DFT results

Cu2ZnSnSSe3 in #1, -1% axial strain in the [001] direction / PET-MAD-S 1.6+D3(BJ) (machine-learned potential) / volume: 21.8 Å³/atom
barium titanium selenide in #194 / rMS-RPBEl / volume: 27.1 Å³/atom
MgAg2GeSe4 in #5 / PBEsol / volume: 25.2 Å³/atom
C26H12F2N2O4 in #14, pressurized to 0.5 GPa / HSE06+D3 / volume: 9.9 Å³/atom [expt.: C26H12F2N2O4 (P21/c) at ambient pressure: volume 10.64 Å³/atom (295 K, diffraction)]
titanium monosilicide in #221 / r²SCAN / volume: 14.9 Å³/atom
Ga2SnTe in #122 / PET-OMat-S (machine-learned potential) / volume: 31.4 Å³/atom
ordered Ge0.5Si0.5O2 in #1 / r²SCAN / volume: 18.5 Å³/atom
CdBiO2F in #11 / r2SCAN+D3(BJ) / volume: 16.0 Å³/atom
Ca3Ag2Zn2P4 in #164 / PBEsol / volume: 19.7 Å³/atom
Sn2Pb3Si3 in #38, (001) plane strained biaxially by -0.75% / PBEsol / volume: 30.7 Å³/atom
Mn5Ni in Amm2 / SevenNet-0 (machine-learned potential) / volume: 11.0 Å³/atom
CsSnBiBr6 in #162 / PBEsol / volume: 39.9 Å³/atom
Ag2HgBr2I2 in #1 / GFN1-xTB (tight binding) / volume: 35.3 Å³/atom
MgNbFe2 in #225 / r²SCAN / volume: 15.2 Å³/atom
Hf2Zr3N4 in #164, pressurized to 12 GPa / TM / volume: 12.5 Å³/atom
Ni7Si in #225 / r²SCAN (remark: doubtful) / volume: 10.5 Å³/atom